| Compound | Space group | Theory | V/N [Å^3/atom] | expt. |
|---|---|---|---|---|
| sillimanite (Al2SiO5) | Pnma | DFT-r2SCAN | 10.4 | volume = 10.35 Å³/atom (diffraction) |
| hexagonal AlAgO2 | P63/mmc, no. 194 | r2SCAN+rVV10 | 10.9 | volume = 11.09 Å³/atom (diffraction) |
| tetragonal LaPb2O3I | P4/nmm, no. 129 | HSE06+D3 | 21.2 | - |
| tetragonal CdLiPO4 | I-4, no. 82 | r2SCAN+rVV10 | 12.6 | CdLiPO4 (Pna21): volume = 11.54 Å³/atom (diffraction) |
| orthorhombic AcB4O6N | Pmn21, no. 31 | DFT-r2SCAN | 8.7 | - |
| NbSn3 | Cmce | r2SCAN+rVV10 | 25.7 | - |
| DyScGa6 | Fm-3m | BEEF-vdW | 18.8 | - |
| cubic YHS | P213, no. 198 | r2SCAN+D4 | 17.6 | - |
| NbFeP | Pnma | DFT-r2SCAN | 12.6 | - |
| rhombohedral AcKTe2 | R-3m, no. 166 | r2SCAN+rVV10 | 40.8 | - |
| orthorhombic NiBaSi | Pnma, no. 62 | DFT-r2SCAN | 24.6 | - |
| La2Pt2Cd | P4/mbm | DFT-PBE | 25.1 | - |